Simulation summary

WC gives Li$_3$OBr antiperovskite a volume per atom of 13 Å^3/atom. In the lab, Li3OBr (Pm-3m) shows a volume of 13.35 Å³/atom (diffraction). PBEsol gives Cr2 In3 Ni1 O6 (space group C2/m) (remark: not the ground state) a volume per atom of 12 Å^3/atom. HISS gives ordered PbSe$_{0.5}$Te$_{0.5}$ (space group Pmm2) (+1.6% uniaxial strain along [010]) a volume per atom of 33 Å^3/atom. SOGGA predicts that Br2 Cl1 H1 Na4 (space group P2/m) has a volume per atom of 22 Å^3/atom. MS2 gives Ga1 Pd2 Zr1 (space group Fm$\bar{3}$m) a volume per atom of 16 Å^3/atom. PBEsol predicts that O3 W1 (space group P$\bar{4}$2$_1$m) has a volume per atom of 14 Å^3/atom. Measurements on O3 W1 (P21/c) find a volume of 13.22 Å³/atom (diffraction). PBEsol gives hexagonal FeGe (space group P6/mmm) (-1.5% biaxial strain in the (10-10) plane) a volume per atom of 14 Å^3/atom. In the lab, unstrained FeGe (P213) shows a volume of 12.89 Å³/atom (diffraction). MS0 gives Al1 Cd1 In1 Se1 Te3 (space group P1) a volume per atom of 33 Å^3/atom. LDA gives 4H-ZnS (+0.5% uniaxial strain along [0001]) a volume per atom of 18 Å^3/atom. In experiments on unstrained ZnS (4-layer polytype, P63mc), the volume is 19.81 Å³/atom (diffraction). HSE06 predicts that TiNi2 (space group Cmcm) (+1% uniaxial strain along [010]) has a volume per atom of 12 Å^3/atom. MS-PBEl gives Au1 Mg1 Pd1 Zr1 (space group F$\bar{4}$3m) a volume per atom of 18 Å^3/atom. MACE-MPA-0 (machine-learned potential) predicts that Ag1 O4 P1 Sr1 (space group Cmcm) has a volume per atom of 15 Å^3/atom.